Simulation summary

At the DFT-r2SCAN level, Os2Si2Sm (space group I4/mmm) shows a volumetric mass density of 11.42 g/cm^3, a formation energy ΔEcp relative to the most competing phases of -111 meV/atom and a DOS at EF of 0.50 per eV per atom. According to VASP (PBE, initial state), the dimerized HO-Si(O)-S-Si-SH surface subjected to +0.5% strain has an O 1s binding energy shift of -0.95 eV and a ΔEB(Si 2p) of the right atom of 0.84 eV. At the an optimally tuned hybrid (PBE-based, with a spin-orbit correction) level, Li4TeCl2 (space group Fddd) shows a calculated difference between the minimum direct gap and the fundamental gap with the optimally tuned hybrid functional of 0.00 eV. According to DFT-r2SCAN, the BaCsGe4Rh4 (001) surface (space group P4/nmm) has a surface formation energy of 0.33 J/m². According to DFT-r2SCAN, hydrogen at an interstitial site in CaPbPd6 (space group P4/mmm) has a binding energy of a single interstitial H atom of 0.51 eV, a relaxation volume of one H interstitial of 2.1 Å^3 and a change in the cell's net magnetic moment due to a single hydrogen interstitial of 0.00 μB. According to DFT-HSE06, AgLuTe2 (space group P-42_1m) has a calculated VBM–CBM gap of 1.41 eV. At the DFT-HSE06 level, Ba2OTe (space group P4/nmm) shows a calculated direct band gap of 2.61 eV. Measurements on it find a band gap of 2.93 eV (single crystal, optical absorption edge). According to r2SCAN+rVV10, CaHIO (space group Pnma) has a volumetric mass density of 3.73 g/cm^3, a formation energy ΔEcp relative to the most competing phases of -59 meV/atom and a cohesion energy of 4.25 eV/atom. According to DFT-HSE06, KSbSr (space group Pnma) has a calculated VBM–CBM gap of 2.05 eV. According to DFT-r2SCAN, GeMgNi2 (space group Fm-3m) has an average volume per atom of 12.5 A^3/atom. According to DFT-HSE06, AcKSe4Si (space group P2_1) has a calculated direct band gap of 3.16 eV. According to DFT-PBE, the (100) surface of LiS (space group Fm-3m) has a work function φ of 5.90 eV.